Calculated properties

- C4Cl4S3 (space group #2): B3PW91 calculated smallest direct gap 3.655 eV
- Hf-Pd-Sn compound HfPd9Sn2 (space group #123): PBEsol density of states within about 0.4 eV of the Fermi level 0.280 states/eV per atom, shear modulus (Hill average) 77.35 GPa, Young's modulus (Hill average) 203.8 GPa, elastic constant C11 264.5 GPa, elastic constant C12 149.8 GPa, elastic constant C13 145.4 GPa
- calcium manganese oxide (CaMnO2) (space group #123), 90° spiral magnetic order: PBEsol mean distance to the nearest neighbour 2.048 Å
- Ni-Au-In compound Ni2AuIn (space group #123), biaxial ε_∥ = -0.75%, (100) plane: PBEsol density of states within about 0.2 eV of the Fermi level 0.319 states/eV per atom, mean Fermi velocity 4.024 10⁵ m/s, energy relative to the unstrained cell 1.295 meV/atom, mean in-plane stress, positive in tension -1.835 GPa
- HfTiZr2O2 (space group P1), at 6 GPa: r2SCAN density of states within about 0.4 eV of the Fermi level 0.314 states/eV per atom
- In2GaAlSe4 (space group I-4): PBEsol mean electron effective mass 0.30 electron masses
- Hg2Cd4S3Se3 (space group #156), constrained to the Hg2Zn4S3Se3 lattice: PBEsol calculated smallest direct gap 0.185 eV
- beryllium mercury sulfide (Be3HgS4) (space group #215): HSE06 mean electron effective mass 0.23 electron masses
- Ni5MgAs (space group P4/mmm): PET-OMat-S (machine-learned potential) shear modulus (Hill average) 52.79 GPa, Young's modulus (Hill average) 140.8 GPa, elastic constant C11 180.2 GPa, elastic constant C12 115.8 GPa, elastic constant C13 122.9 GPa, elastic constant C33 183.7 GPa
- ZrTaSTe3 (space group #156), biaxial ε_∥ = -1.5%, (0001) plane: rVV10 (remark: doubtful) energy relative to the unstrained cell 3.604 meV/atom
- Ni-In compound Ni3In (space group #194), -1.6% axial strain in the [0001] direction: HSE06 calculated band gap 0.00 eV [experiment: unstrained Ni3In (P63/mmc): band gap 0 eV (a metal, no gap)]
- Au-Ni-Cu-Sn compound AuNi8CuSn2 (space group #156): r2SCAN volume 12.6 Å³ per atom
- scandium silver silicide (ScAgSi2) (space group #129): LAK (remark: doubtful: it includes the strain energy of another functional's geometry) formation energy -0.04 eV per atom
- Mn-Pt-In compound MnPt6In (space group #123), strained +3.6% in shear between [110] and [001]: PBEsol+DMFT largest lasting moment of a d shell in the paramagnet 3.942 μB, largest instantaneous moment of a d shell 4.047 μB
- BaY2O2 (space group I4/mmm): r2SCAN volume 29.1 Å³ per atom
- Ag-Au-In compound AgAu2In (space group #36): SevenNet-0 (machine-learned potential) (remark: doubtful: it relaxed to a cell whose proportions differ from the given one's by over 8%) bulk modulus 78 GPa